First-principles data

Crystal	Space group	System	Theory	Cell volume per atom [A^3/atom]	observed
Sn3Si6C	Imm2	+1% equibiaxial strain in (001)	PBEsol	21.8	-
Sc2BC2	I4/mmm	-	r2SCAN	11.9	-
monoclinic Cu2SiS3	-	-	HSE06	17.8	-
HfCr3Al2C2	P3m1	-	PET-OMat-S (machine-learned potential)	12.5	-
Co3Ga2In2	R-3m	-1.5% equibiaxial strain in (10-10)	PBEsol	14.4	-
CaPbSn2O6	Pmm2	at 3 GPa	r2SCAN	13.2	-
Ga7N3As3Sb	Imm2	+2% uniaxial strain along [100]	PET-MAD-S 1.6 (machine-learned potential)	18.0	-
C12H10Cl2ZnN2O4	P-1	+3% uniaxial deformation along [100]	HSE06+D3	10.7	-
FeIr4	C2/m	-2% equibiaxial strain in (001)	PBEsol	13.2	-
KLuO2	R-3m	-	r2SCAN	15.3	-
NiAgAu2In2	P3m1	-	HSEsol	17.1	-
Cs3NbO4	Imm2	-0.75% equibiaxial strain in (001)	PET-OMAD-S (machine-learned potential)	25.3	-
Na2AgP	Cmcm	-	LDA	20.2	-
magnesium acetylide	P4_2/mnm	-1.5% equibiaxial strain in (100)	PET-OMat-S (machine-learned potential)	12.8	-
ZrB12	Fm-3m	-	SevenNet-0 (machine-learned potential)	7.8	volume = 7.81 Å³/atom (140 K, diffraction)
Mn3GaVSe8	R3m	-0.5% equibiaxial strain in (0001)	MACE-MPA-0 (machine-learned potential)	21.2	-
CsUTiTe5	Pmma	-	PBEsol	31.9	-
ZrNiGe	P4/nmm	at 15 GPa	r2SCAN	14.6	-
Ta2Au2C	R-3m	-	HSE06	15.3	-
Ni2AgCu2	I4mm	-	EAM (force field)	12.8	-
Mg2Ti4CN	P-3m1	-2% uniaxial deformation along [0001]	PET-OMAD-S (machine-learned potential)	14.4	-
Zn4N	Pm-3m	-	vdW-DF2	16.7	-
VMoSe4	Cm	-	HSE06+D3(BJ)	18.2	-
Fe2Rh8Zn2SnPb3	I4/mmm	-0.8% uniaxial strain along [001]	PBEsol	15.2	-